DFT results

## Zn6S3SeTe2 (space group P3m1, no. 156)
M05-2X results
computed band-gap energy: 3.62 eV

## MgCd5STe5 (space group P3m1, no. 156)
PET-OMat-S (machine-learned potential) results
remark: without LO-TO splitting
highest phonon wavenumber at q = 0 (without LO–TO splitting): 265 cm^-1

## ordered AlP0.25As0.5Sb0.25 (space group P-4m2, no. 115)
MS1 results
E_f: -0.52 eV atom⁻¹

## BaLu2Ag3 (space group P4/mmm)
mBEEF results
average volume per atom: 25.2 A^3/atom

## Sb6S3Se2Te4 (space group Cm, no. 8)
optB88-vdW results
remark: doubtful: the gap is so narrow that the bands may be inverted
CBM effective mass: 0.12 m_e

## gamma-molybdenum monocarbide
v2-sregTM results
DOS near EF (about ±0.2 eV): 0.206 states/eV per atom
average vF: 5.659 10⁵ m/s

## Ge2N2O (space group Cmc21, no. 36), +2% uniaxial strain along [010]
r²SCAN results
remark: without LO-TO splitting
highest phonon wavenumber at q = 0 (without LO–TO splitting): 913 cm^-1

## Ti3Nb (space group Amm2)
PBEsol results
DOS near EF (about ±0.2 eV): 1.690 states/eV per atom
average vF: 2.534 10⁵ m/s
direction-averaged Drude plasma frequency: 4.865 eV
ρ0λ averaged over transport directions: 6.393 10⁻¹⁶ Ω m²

## calcium nickel carbide (CaNiC2) (space group Amm2, no. 38)
r²SCAN results
average volume per atom: 12.5 A^3/atom

## Nb3MoRu2 (space group Cmmm)
LAK results
DOS near EF (about ±0.2 eV): 0.615 states/eV per atom

## cesium thallium indium oxide (Cs2TlInO4) (space group P2/m, no. 10)
MACE-MPA-0 (machine-learned potential) results
G_VRH: 29.30 GPa
VRH Young's modulus: 77.64 GPa
maximum zone-centre phonon frequency ω_max of the modelled cell: 408.4 cm^-1
Hill-averaged Poisson ratio: 0.325
aggregate compressional wave velocity VP: 3.924 km s⁻¹
polycrystalline shear wave velocity: 1.998 km s⁻¹

## yttrium niobium vanadium silicide (Y4NbV3Si4) (space group I-42m, no. 121)
r²SCAN results
remark: doubtful
density: 5.039 g/cm^3
mean nearest-neighbor separation: 2.699 Å
cell parameter a: 5.528 Å
lattice constant c: 15.39 Å
average Y-site bond length (5 nearest neighbors): 2.998 Å

## Sn2Ca2SiP (space group P4mm, no. 99)
LDA results
remark: doubtful: it includes the strain energy of another functional's geometry
E_f: -0.48 eV atom⁻¹

## intermetallic ZnGaAl (space group F-43m, no. 216)
r²SCAN+rVV10 results
E_f: 0.05 eV atom⁻¹

## MgO (magnesium monoxide)
GW (G0W0@HSE06) results
computed band-gap energy: 8.19 eV
experiment: band gap = 7.8 eV

## intermetallic LaYInAl (space group F-43m, no. 216)
PBEsol results
E_f: -0.45 eV atom⁻¹